| Compound | Symmetry | Case | Theory | Remark | Result | expt. |
|---|---|---|---|---|---|---|
| NbMoSe3Te | P3m1, trigonal | under biaxial strain of -3% in the (0001) plane | LDA | - | DOS within ~0.2 eV of EF 0.557 states/eV per atom | - |
| Nb2Fe3Co | R-3m | - | r2SCAN | doubtful; without LO-TO splitting | highest Γ-point phonon frequency 389 cm⁻¹ | - |
| Mg3Cu2In | P4/mmm, tetragonal | under biaxial strain of -0.75% in the (001) plane | PBEsol+SOC | - | calculated energy gap 0.00 eV | - |
| ordered In3Se0.5S1.5 | Pm, monoclinic | - | PBEsol | - | mean atomic volume 24.3 Å3/atom | - |
| Al3P2Bi | P-4m2, tetragonal | - | PET-MAD-S 1.6 (machine-learned potential) | without LO-TO splitting | highest Γ-point phonon frequency 445 cm⁻¹ | - |
| CuAl3As2Se2 | P-4m2, tetragonal | keeping the CuAl3As2Te2 lattice | r2SCAN | doubtful | ⟨ε∞⟩ 8.061; n_avg (long-wavelength limit, mean over directions) 2.839 | - |
| ZnHfF6 | R-3, rhombohedral | - | TASK | - | calculated energy gap 8.30 eV | - |
| LaHfPd2 | P4/mmm, tetragonal | - | PBEsol | - | incompressibility 108 GPa | - |
| alpha-AgGaO2 | R-3m | - | M06-SX | - | calculated energy gap 2.44 eV | band gap 2.38 eV (α, delafossite) |
| La3Bi6SbAs2 | C2/m, monoclinic | under biaxial strain of +0.5% in the (010) plane | LDA | - | DOS within ~0.4 eV of EF 0.562 states/eV per atom | - |
| Sc4InAl2N7 | R3m | - | PET-MAD-S 1.6 (machine-learned potential) | - | C44 132.3 GPa; ν_VRH 0.224; vL (polycrystal) 8.986 km/s; isotropic aggregate VS 5.361 km/s; Debye temperature from elastic constants 804.1 K | - |
| phi-AgIn2 | I4/mcm, tetragonal | - | r²SCAN+SOC | - | heat of formation -0.05 eV/atom | - |
| ordered Hf0.25Ti0.75N | Pmmm, orthorhombic | - | r2SCAN | - | mean atomic volume 10.1 Å3/atom | - |
| CaMgZnAl | F-43m, cubic | pressure: 3 GPa | r2SCAN | - | DOS within ~0.2 eV of EF 0.267 states/eV per atom; ⟨vF⟩ 10.13 10⁵ m/s | - |
| BaPdLi2 | R-3m, rhombohedral | keeping the BaPdAg2 lattice | PET-MAD-S 1.6 (machine-learned potential) | without LO-TO splitting | highest Γ-point phonon frequency 347 cm⁻¹ | - |
| Hf2SnPtSe8 | P3m1, trigonal | - | LDA | doubtful: it includes the strain energy of another functional's geometry | heat of formation -0.84 eV/atom | - |
| Ta3Ir | Pm-3n | - | PET-OMAD-S (machine-learned potential) | - | mean atomic volume 16.7 Å3/atom | - |
| BeZn3S3Te | P3m1, trigonal | - | PBEsol | - | minimum optical phonon frequency ω_min at the Γ point (imaginary modes negative) 38.20 cm⁻¹ | - |
| Sc2GaAl2N5 | R-3m, rhombohedral | - | PBEsol | - | hole effective mass (harmonic mean over directions) 0.595 mₑ; Hill-averaged shear modulus GH 162.5 GPa; E_Hill 394.9 GPa; C11 471.7 GPa; C12 126.6 GPa | - |
| TiCuGe | P4/nmm | - | PBEsol | - | basal-plane resistivity scaling figure of merit (ρ0λ) 14.02 10⁻¹⁶ Ω m²; ρ0 × λ (∥ c) 11.24 10⁻¹⁶ Ω m²; ν_VRH 0.284; vL (polycrystal) 5.922 km/s; isotropic aggregate VS 3.252 km/s; Debye temperature from elastic constants 445.9 K | - |
| YNiAuZn | R3m, rhombohedral | - | LDA | - | DOS within ~0.2 eV of EF 0.537 states/eV per atom; ⟨vF⟩ 5.365 10⁵ m/s | - |
| FeGe2 | I4/mcm, tetragonal | under biaxial strain of +0.8% in the (110) plane | LAK | - | DOS within ~0.2 eV of EF 0.323 states/eV per atom; DOS spin polarization near EF 17.14 %; maximum local spin moment 2.326 Bohr magnetons | unstrained FeGe2 (I4/mcm): ordered moment 1.2 μB (for Fe) |
| tetragonal KN3 | I4/mcm | - | LDA | - | mean atomic volume 14.8 Å3/atom | volume 16.62 Å³/atom (diffraction) |
| Cd2Zn3S3Se2 | Imm2, orthorhombic | under biaxial strain of +1% in the (010) plane | HSE06 | - | calculated Eg^dir 2.183 eV | - |